First-principles data

With hybrid DFT (HSE06), we obtain for orthorhombic Y3CoO6 (yttrium cobalt oxide) (space group Cmc21) a calculated direct band gap of 3.33 eV.
Calculations on palmierite-type strontium orthovanadate with hybrid DFT (HSE06) yield a calculated direct band gap of 5.48 eV. In the lab, it shows a band gap of 3.45 eV (powder, 295 K, UV-visible diffuse reflectance).